First-principles data

NaCl (sodium chloride), (110)-oriented film, roughly 8 Å in thickness, outermost Na sites occupied by Li by DFT (PBE) => electron affinity 2.34 eV
AlN [Fm-3m], In substituting for Al, 1 in 27 by WC (remark: doubtful: it includes the strain energy of another functional's geometry) => substitution energy 4.97 eV
alpha-quartz silica [P3$_{2}$21] by DFT (PBEsol) => volume 12.9 Å³ per atom [measured: volume = 12.56 Å³/atom (298 K, diffraction)]
CuInO$_{2}$ (copper indium oxide) [P3m1], (11$\bar{2}$0) slab, 3.5 Å thick by DFT (PBE) => mean distance to the nearest neighbour 1.967 Å, distance between the film's outermost nuclei 2.231 Å, shortest distance between two atoms 1.893 Å
TiNbSi$_{4}$ [F222] by DFT (PBE) => volume 14.5 Å³ per atom
GaInAsBi (11$\bar{2}$0) surface [R3m], 4.5 Å thick by WC => electron affinity 3.76 eV
LaFeSi [P4/nmm], (100) surface, 4.0 Å film by vdW-DF-C09 => theoretical band gap 0.00 eV
PtO [P42/mmc], (101) surface, 8.0 Å film by PET-OMat-S (machine-learned potential) => surface energy 0.89 J/m²